DFT results

Calculations on B2 MgLa [Pm-3m] with r2SCAN meta-GGA yield an average volume per atom of 31.6 A^3/atom. Experimentally, it has a volume of 31.17 Å³/atom (diffraction).
With r2SCAN meta-GGA, we obtain for Ag3Ru4 [R-3m] (+1% isotropic strain within the (0001) plane) a DOS within ~0.2 eV of EF of 0.952 states/eV per atom, a ΔE vs. the undeformed cell of 3.808 meV per atom and a mean in-plane stress (negative in compression) of 4.260 GPa.
Calculations on Ni3Ag5 [Cmmm] (spin-restricted) with DFT (PBEsol) yield an average volume per atom of 14.3 A^3/atom.
With PBEsol+D3(BJ), we obtain for CeCu2Si2 [I4/mmm] (under 12 GPa pressure) an average volume per atom of 14.2 A^3/atom. Measurements on CeCu2Si2 (I4/mmm) at ambient pressure find a volume of 16.59 Å³/atom (198 K, diffraction).
Calculations on NbRh2Zn [Fm-3m] with vdW-DF2 yield a ΔHf of -0.45 eV per atom.
Calculations on NaPb2F5 [I4/mmm] with DD-r²SCANH yield a computed direct band gap of 6.736 eV.
Calculations on MgTaPd6 [P4/mmm] with HSE06 hybrid DFT yield a stiffness matrix element C33 of 235.8 GPa, a stiffness matrix element C44 of 97.80 GPa, a Poisson's ratio (Voigt–Reuss–Hill average) of 0.288, a longitudinal sound speed in the polycrystalline material of 4.917 km/s, a S-wave velocity of the polycrystalline material of 2.685 km/s and an elastic Debye temperature θD of 359.8 K.
With DFT (PBEsol), we obtain for Ag7Cu3 [C2/m] a ΔHf of 0.05 eV per atom.
With DFT (PBEsol), we obtain for AgCu5P [P4/mmm] a DOS within ~0.2 eV of EF of 0.338 states/eV per atom.
With MN12-SX, we obtain for K2SrPbGe2O7 [P3] a computed direct band gap of 4.560 eV and a median optical excitation energy of 9.791 eV.
With PET-OMat-S (machine-learned potential), we obtain for Mo2Pd2GeSi [Pmc21] a GH of 71.97 GPa, a Young's modulus E in the Hill approximation of 191.9 GPa, a Poisson's ratio (Voigt–Reuss–Hill average) of 0.333, a longitudinal sound speed in the polycrystalline material of 5.542 km/s, a S-wave velocity of the polycrystalline material of 2.771 km/s and an elastic Debye temperature θD of 375.9 K.
Calculations on Cd2SeTe [P3m1] (+1% isotropic strain within the (11-20) plane) with HSE06 hybrid DFT yield a unit-cell parameter a of 4.515 Å, a unit-cell parameter c of 29.68 Å, a density of 5.523 g/cc, an average distance from each atom to its closest neighbor of 2.724 Å, a shortest center-to-vertex distance in the Se coordination polyhedron of 2.675 Å and a longest Se–X distance (X = first-shell neighbor) of 2.727 Å.
With HSE06 hybrid DFT, we obtain for ScHfNO2 [I212121] (-1% isotropic strain within the (001) plane) a unit-cell parameter a of 5.306 Å, a b-axis length of 5.614 Å, a unit-cell parameter c of 8.058 Å, a density of 7.457 g/cc, an average distance from each atom to its closest neighbor of 2.051 Å and a shortest center-to-vertex distance in the Hf coordination polyhedron of 2.022 Å.
With r2SCAN meta-GGA, we obtain for CdSiCl6 [R-3] a stiffness matrix element C13 of 24.49 GPa, a stiffness matrix element C33 of 77.05 GPa, a stiffness matrix element C44 of 20.66 GPa, a Poisson's ratio (Voigt–Reuss–Hill average) of 0.268, a longitudinal sound speed in the polycrystalline material of 4.231 km/s and a S-wave velocity of the polycrystalline material of 2.382 km/s.
With DFT-LDA, we obtain for LuRh2Ni [P4/mmm] (on the lattice of LuPt2Ni) a DOS within ~0.2 eV of EF of 1.328 states/eV per atom, a ⟨vF⟩ of 2.899 10⁵ m/s and a largest local magnetic moment (spin contribution) of 0.000 μB.
With HSE06 hybrid DFT, we obtain for RbLaSe2 [R-3m] an average volume per atom of 34.2 A^3/atom. Measurements on it find a volume of 33.60 Å³/atom (153 K, diffraction).
Calculations on NbW3S3Se5 [P3m1] with vdW-DF-cx yield a computed energy gap of 0.00 eV.
With DFT (PBEsol), we obtain for Al6NP4As [P3m1] an average volume per atom of 19.1 A^3/atom.
Calculations on LiNbO3 [R-3c] (lattice parameters set to LiUO3 values) with HSE06 hybrid DFT yield a computed direct band gap of 3.059 eV. Experimentally, unstrained LiNbO3 (R3c) has a smallest direct gap of 4.3 eV (single crystal, 298 K, direct transition).
With MACE-MPA-0 (machine-learned potential), we obtain for CdGa4Se7 [C2/c] a ΔHf of -0.55 eV per atom.
With SevenNet-0 (machine-learned potential), we obtain for Ti3NbAl12 [Im-3m] a ΔHf of -0.47 eV per atom.
Calculations on Hf2TiWC4 [C2/m] with r2SCAN meta-GGA yield an average volume per atom of 11.2 A^3/atom.
Calculations on C16H6Cl2N4 [P21/c] (at 1 GPa) with rVV10 (remark: doubtful: the cell may not be fully relaxed) yield a harmonic mean of the directional hole effective masses of 2.376 mₑ.
Calculations on Cs4RbCuSb2 [R-3m] (uniaxial strain ∥ [1-100]: +2%) with HSE06 hybrid DFT yield a unit-cell parameter a of 6.555 Å, a unit-cell parameter c of 29.67 Å, a density of 4.250 g/cc, an average distance from each atom to its closest neighbor of 3.360 Å, a shortest center-to-vertex distance in the Sb coordination polyhedron of 2.521 Å and a longest Sb–X distance (X = first-shell neighbor) of 2.521 Å.